BLYP run on tetragonal IrPdGe4 (space group P4/mmm, no. 123) finished: D(E) averaged from about 0.2 eV below to about 0.2 eV above E_F = 0.327 states/eV per atom
HSE06 run on L12-ordered Fe3Pt, (111) plane strained biaxially by -3% finished: D(E) averaged from about 0.2 eV below to about 0.2 eV above E_F = 0.350 states/eV per atom, spin polarization near the Fermi level = -51.62 %, maximum spin magnetic moment on a single atom = 3.293 μ_B [experiment: unstrained Fe3Pt (Pm-3m): ordered moment = 2.7 μB (for Fe)]
HSE06 run on monoclinic PdPt7Ge2 (space group Cm, no. 8) (remark: doubtful) finished: D(E) averaged from about 0.2 eV below to about 0.2 eV above E_F = 0.436 states/eV per atom
HSE06 run on tetragonal PdCuZnAl (space group P4mm, no. 99) finished: D(E) averaged from about 0.2 eV below to about 0.2 eV above E_F = 0.228 states/eV per atom, ⟨v_F⟩ = 11.92 10⁵ m/s
HSE12s run on hexagonal ScHfN (space group P-6m2, no. 187) finished: D(E) averaged from about 0.2 eV below to about 0.2 eV above E_F = 0.265 states/eV per atom, Hill shear modulus = 89.60 GPa, polycrystalline Young's modulus (Hill) = 221.6 GPa, elastic constant C11 = 333.4 GPa, elastic constant C12 = 87.38 GPa, elastic constant C13 = 45.78 GPa
LDA run on orthorhombic NbSi2 (space group Cmcm, no. 63), (001) plane strained biaxially by +1.2% finished: D(E) averaged from about 0.2 eV below to about 0.2 eV above E_F = 0.431 states/eV per atom
vdW-DF2 run on rhombohedral SnGe3 (space group R3m, no. 160), (0001) plane strained biaxially by +1% finished: D(E) averaged from about 0.2 eV below to about 0.2 eV above E_F = 0.159 states/eV per atom, ⟨v_F⟩ = 5.524 10⁵ m/s, ΔE vs. the undeformed cell = 1.426 meV atom⁻¹, average in-plane normal stress (+ tensile, − compressive) = 0.828 GPa
WC+SOC run on orthorhombic Si4GeSn3 (space group Cmm2, no. 35), (001) plane strained biaxially by +4.5% finished: D(E) averaged from about 0.2 eV below to about 0.2 eV above E_F = 0.064 states/eV per atom
WC run on tetragonal WZnAl2 (space group I4/mmm, no. 139) finished: D(E) averaged from about 0.2 eV below to about 0.2 eV above E_F = 0.084 states/eV per atom
r2SCAN run on hexagonal Sr3PdAl3Ge2 (space group P-62m, no. 189), fixed Ca3PdAl3Ge2 cell (remark: doubtful) finished: D(E) averaged from about 0.2 eV below to about 0.2 eV above E_F = 0.381 states/eV per atom
rSCAN run on tetragonal TiTa2Cr (space group P4/mmm, no. 123) finished: D(E) averaged from about 0.2 eV below to about 0.2 eV above E_F = 1.423 states/eV per atom, ⟨v_F⟩ = 3.441 10⁵ m/s
HSE06 run on BaMg2PtSi (space group I4mm) finished: D(E) averaged from about 0.2 eV below to about 0.2 eV above E_F = 0.331 states/eV per atom